DFT results

Crystal; Symmetry; Method; Remark; Formation energy from the elements [eV atom⁻¹]; experiment
SnCo2SeS2; C2/m; vdW-DF2; doubtful: it includes the strain energy of another functional's geometry; -0.21; -
STeV; I212121, orthorhombic; revTPSS; doubtful: it includes the strain energy of another functional's geometry; -0.22; -
Fe4Pt3Pd2; C2/m; r2SCAN; doubtful: it includes the strain energy of another functional's geometry; -0.24; -
NiPdSi4Zr2; Pm, monoclinic; PET-OMat-S (machine-learned potential); -; -0.45; -
Ta3Ru2CN4; P3m1; PBEsol; -; -0.39; -
C4Nb2SiTi; P3m1, trigonal; vdW-DF3-opt2; -; -0.04; -
CsO2Sc; R-3m, rhombohedral; PBEsol; -; -2.66; -
AuBaSn; Pmmm, orthorhombic; PBEsol; -; -0.67; -
MoSe10Sn2Zr2; P3m1, trigonal; rev-vdW-DF2; -; -0.72; -
CsYS2; R-3m; MACE-MPA-0 (machine-learned potential); -; -1.84; -
Co3Ni2Si5; C2/m, monoclinic; r2SCAN; -; -0.29; -
CdTe; P6422, hexagonal; vdW-DF2; -; -0.36; CdTe (F-43m): formation enthalpy = -93 kJ/mol (298 K, thermochemical tables)